{"formula": "GaAlAsSb", "sg": "Pmm2", "case": "on the lattice of GaAlPSb", "xc": "GGA-PBEsol", "lowest zone-centre optic mode frequency (negative when imaginary) [1/cm]": 54.11}
{"formula": "rhombohedral GeSe", "xc": "r²SCAN", "lowest zone-centre optic mode frequency (negative when imaginary) [1/cm]": 120.9}
{"formula": "YScGaN3", "sg": "Pmmm", "xc": "PET-MAD-S 1.6+D3(BJ) (machine-learned potential)", "lowest zone-centre optic mode frequency (negative when imaginary) [1/cm]": -160.1}
{"formula": "tetragonal perovskite BaTiO3", "xc": "GGA-PBE", "lowest zone-centre optic mode frequency (negative when imaginary) [1/cm]": -131.3, "⟨ε_∞⟩": 5.824, "direction-averaged n(0)": 2.413, "birefringence (n_e − n_o)": -0.223, "measured": "electronic permittivity 5.3 (tetragonal perovskite, single crystal, ellipsometry), refractive index 2.4 (perovskite), size of the birefringence 0.064 (single crystal, at 600 nm)"}
{"formula": "Au3CuSn4", "sg": "P2/m", "xc": "PET-OMat-S (machine-learned potential)", "lowest zone-centre optic mode frequency (negative when imaginary) [1/cm]": 32.65}
{"formula": "Sr4Bi2O", "sg": "I4/mmm", "xc": "MACE-MPA-0 (machine-learned potential)", "lowest zone-centre optic mode frequency (negative when imaginary) [1/cm]": 52.71}
{"formula": "BaSrTi2O6", "sg": "Cm", "case": "+1% biaxial strain in the (001) plane", "xc": "GGA-PBEsol", "lowest zone-centre optic mode frequency (negative when imaginary) [1/cm]": 92.46}
{"formula": "PtNiGeSi", "sg": "Pm", "xc": "PET-OMat-S (machine-learned potential)", "lowest zone-centre optic mode frequency (negative when imaginary) [1/cm]": 68.76}